Simulation summary

- WMo₃S₂Se₆ (No. 8), -3% biaxial strain in the (100) plane: r²SCAN+D3(BJ) volume 19.0 Å³ per atom
- AsNbTe4 (Cmmm), at 0.5 GPa: MACE-MPA-0 (machine-learned potential) volume 30.3 Å³ per atom
- TiV₂NbO₈ (No. 6), -1% biaxial strain in the (010) plane: PET-OMat-S (machine-learned potential) volume 17.7 Å³ per atom
- GaAlN₂ (No. 156), +1.5% biaxial strain in the (0001) plane: PW91 volume 11.6 Å³ per atom
- CuIn₂ (No. 160): DFT (PBE) volume 21.5 Å³ per atom
- AlZr (No. 187): DFT (PBE) volume 20.1 Å³ per atom
- SnSi₃ (No. 156): DFT-LDA volume 22.6 Å³ per atom
- WZ aluminium arsenide, +1.5% biaxial strain in the (0001) plane: GFN1-xTB (tight binding) volume 22.2 Å³ per atom [observed: unstrained AlAs (F-43m): volume 22.67 Å³/atom (diffraction)]
- sphalerite (zinc monosulfide), -1% biaxial strain in the (111) plane: DFT (PBE) volume 19.9 Å³ per atom [observed: unstrained ZnS (F-43m): volume 19.78 Å³/atom (diffraction)]
- HfVN2 (P-6m2): PET-OMat-S (machine-learned potential) volume 10.2 Å³ per atom
- pyrite-type CdS₂: DFT (PBEsol) volume 20.7 Å³ per atom
- rock-salt argentous fluoride: DFT (PBE) volume 15.8 Å³ per atom [observed: volume 14.89 Å³/atom (diffraction)]